DFT results

compound	symmetry	case	measured	theory	result
C16H11ClO	#1	(001) in-plane biaxial strain of +1%	C16H11ClO (P1): a = 3.865, b = 6.523, c = 12.17 Å (single crystal, 100 K, single-crystal X-ray diffraction, on the paper's own axes)	r2SCAN+D3(BJ)	lattice parameter a 3.860 Å; lattice parameter b 6.496 Å; lattice parameter c 11.97 Å; calculated density 1.455 g/cm³; average nearest-neighbor distance ⟨dNN⟩ 1.168 Å; distance from chlorine to the closest atom in its first coordination shell 1.735 Å
CoAg4Al3	#160	FM	-	DFT (PBEsol)	lattice parameter a 2.845 Å; lattice parameter c 52.13 Å; calculated density 7.789 g/cm³; average nearest-neighbor distance ⟨dNN⟩ 2.652 Å
YSc4GaN6	P2/m	-	-	DFT (r2SCAN)	lattice parameter a 5.565 Å; lattice parameter b 3.209 Å; lattice parameter c 7.892 Å; calculated density 4.979 g/cm³; average nearest-neighbor distance ⟨dNN⟩ 2.236 Å; β (conventional cell) 90.93 °
divanadium pentasulfide	#11	uniaxial strain ε = +1% along [010]	unstrained V2S5 (phase not stated): density 3 g/cm³ (288 to 298 K)	r2SCAN+D3(BJ)	lattice parameter a 7.474 Å; lattice parameter b 4.511 Å; lattice parameter c 8.332 Å; calculated density 3.101 g/cm³; average nearest-neighbor distance ⟨dNN⟩ 2.156 Å; distance from vanadium to the closest atom in its first coordination shell 2.027 Å
LaFeIrSi2	F222	I-4m2 order	-	DFT (r2SCAN)	lattice parameter a 5.801 Å; lattice parameter b 5.803 Å; lattice parameter c 10.12 Å; calculated density 8.637 g/cm³; average nearest-neighbor distance ⟨dNN⟩ 2.523 Å
TiVRh	#13	(001) in-plane biaxial strain of -1.5%	-	DFT (r2SCAN)	lattice parameter a 5.961 Å; lattice parameter b 6.105 Å; lattice parameter c 9.808 Å; calculated density 7.883 g/cm³; average nearest-neighbor distance ⟨dNN⟩ 2.531 Å; distance from vanadium to the closest atom in its first coordination shell 2.491 Å
GeSn6C	R3m	at 4 GPa	-	DFT (r2SCAN)	lattice parameter a 4.230 Å; lattice parameter c 42.63 Å; calculated density 6.011 g/cm³; average nearest-neighbor distance ⟨dNN⟩ 2.532 Å; distance from carbon to the closest atom in its first coordination shell 2.150 Å; longest C–X distance (X = first-shell neighbor) 2.150 Å
C20H17N3O3	#1	-	a = 5.707, b = 8.886, c = 9.503 Å (single crystal, 293 K, single-crystal X-ray diffraction, on the paper's own axes)	HSE06+D3	lattice parameter a 5.510 Å; lattice parameter b 8.875 Å; lattice parameter c 9.346 Å; calculated density 1.377 g/cm³; average nearest-neighbor distance ⟨dNN⟩ 1.137 Å; distance from hydrogen to the closest atom in its first coordination shell 1.054 Å
Cr7Ge	#200	-	-	DFT (r2SCAN)	lattice parameter a 4.535 Å; calculated density 7.775 g/cm³; longest Cr–X distance (X = first-shell neighbor) 2.777 Å
In2Ga4AlP7	#160	at 1.5 GPa	-	hybrid DFT (HSE06)	lattice parameter a 3.925 Å; lattice parameter c 67.55 Å; calculated density 4.158 g/cm³; average nearest-neighbor distance ⟨dNN⟩ 2.372 Å; distance from phosphorus to the closest atom in its first coordination shell 2.343 Å; longest P–X distance (X = first-shell neighbor) 2.535 Å
Cr2Ga2SeS5	#8	FM	-	r2SCAN+rVV10	lattice parameter a 18.41 Å; lattice parameter b 3.623 Å; lattice parameter c 5.935 Å; calculated density 4.051 g/cm³; average nearest-neighbor distance ⟨dNN⟩ 2.312 Å; β (conventional cell) 91.69 °
Hf2TaRu	#123	-	-	DFT (r2SCAN)	lattice parameter a 3.220 Å; lattice parameter c 7.092 Å; calculated density 14.43 g/cm³; average nearest-neighbor distance ⟨dNN⟩ 2.838 Å
Mo3Al2	#127	-	-	DFT (r2SCAN)	lattice parameter a 6.741 Å; lattice parameter c 3.345 Å; calculated density 7.471 g/cm³; average nearest-neighbor distance ⟨dNN⟩ 2.530 Å
Pb5SSe4	#12	(001) in-plane biaxial strain of -1%	-	hybrid DFT (HSE06)	lattice parameter a 14.23 Å; lattice parameter b 4.289 Å; lattice parameter c 10.69 Å; calculated density 8.091 g/cm³; average nearest-neighbor distance ⟨dNN⟩ 3.027 Å; distance from sulfur to the closest atom in its first coordination shell 2.990 Å
In5GaAlN7	#160	uniaxial strain ε = -1.5% along [0001]	-	DFT (r2SCAN)	lattice parameter a 3.201 Å; lattice parameter c 54.27 Å; calculated density 7.954 g/cm³; average nearest-neighbor distance ⟨dNN⟩ 2.233 Å; distance from indium to the closest atom in its first coordination shell 2.288 Å; longest In–X distance (X = first-shell neighbor) 2.316 Å
rutile WO2	P42/mnm	-	WO2 (monoclinic, P21/c): density 10.8 g/cm³ (298 K)	DFT (r2SCAN)	lattice parameter a 4.979 Å; lattice parameter c 2.686 Å; calculated density 10.77 g/cm³; average nearest-neighbor distance ⟨dNN⟩ 1.970 Å; distance from oxygen to the closest atom in its first coordination shell 1.970 Å; longest O–X distance (X = first-shell neighbor) 2.052 Å
Cr3Si-type Mo3Al	-	-	a = 4.95 Å (A15), density 8.2 g/cm³	DFT (r2SCAN)	lattice parameter a 4.950 Å; calculated density 8.619 g/cm³; average nearest-neighbor distance ⟨dNN⟩ 2.548 Å; distance from aluminum to the closest atom in its first coordination shell 2.767 Å; longest Al–X distance (X = first-shell neighbor) 2.767 Å
LaLiCdAs2	#156	(0001) in-plane biaxial strain of -0.75%	-	hybrid DFT (HSE06)	lattice parameter a 4.372 Å; lattice parameter c 7.169 Å; calculated density 5.712 g/cm³; average nearest-neighbor distance ⟨dNN⟩ 2.752 Å; distance from lithium to the closest atom in its first coordination shell 2.673 Å; longest Li–X distance (X = first-shell neighbor) 3.091 Å
Ga4AlP5	R3m	+2.4% biaxial strain in the (0001) plane	-	DFT (r2SCAN)	lattice parameter a 3.946 Å; lattice parameter c 46.77 Å; calculated density 3.639 g/cm³; average nearest-neighbor distance ⟨dNN⟩ 2.365 Å; distance from aluminum to the closest atom in its first coordination shell 2.367 Å; longest Al–X distance (X = first-shell neighbor) 2.397 Å
NbS2	R-3m	+1.5% uniaxial strain along [1-100]	unstrained NbS2 (rhombohedral, R3m): density 4.4 g/cm³ (298 K)	r2SCAN+D3(BJ)	lattice parameter a 3.405 Å; lattice parameter c 18.09 Å; calculated density 4.348 g/cm³; average nearest-neighbor distance ⟨dNN⟩ 2.474 Å; distance from sulfur to the closest atom in its first coordination shell 2.474 Å; longest S–X distance (X = first-shell neighbor) 2.481 Å
CoNi3	#187	(0001) in-plane biaxial strain of +0.5%	-	DFT (r2SCAN)	lattice parameter a 2.473 Å; lattice parameter c 8.048 Å; calculated density 9.159 g/cm³; average nearest-neighbor distance ⟨dNN⟩ 2.460 Å; distance from nickel to the closest atom in its first coordination shell 2.456 Å; longest Ni–X distance (X = first-shell neighbor) 2.478 Å
KAgPtF6	P312	+2% biaxial strain in the (0001) plane	-	DFT (r2SCAN)	lattice parameter a 6.130 Å; lattice parameter c 4.822 Å; calculated density 4.826 g/cm³; average nearest-neighbor distance ⟨dNN⟩ 2.094 Å; distance from potassium to the closest atom in its first coordination shell 2.663 Å; longest K–X distance (X = first-shell neighbor) 2.663 Å
GeSi5	#21	-	-	DFT (r2SCAN)	lattice parameter a 5.474 Å; lattice parameter b 16.42 Å; lattice parameter c 5.473 Å; calculated density 2.877 g/cm³; average nearest-neighbor distance ⟨dNN⟩ 2.363 Å
BaLuP2O8	#164	at 8 GPa	-	DFT (r2SCAN)	lattice parameter a 5.231 Å; lattice parameter c 7.219 Å; calculated density 4.875 g/cm³; average nearest-neighbor distance ⟨dNN⟩ 1.672 Å; distance from oxygen to the closest atom in its first coordination shell 1.521 Å; longest O–X distance (X = first-shell neighbor) 1.523 Å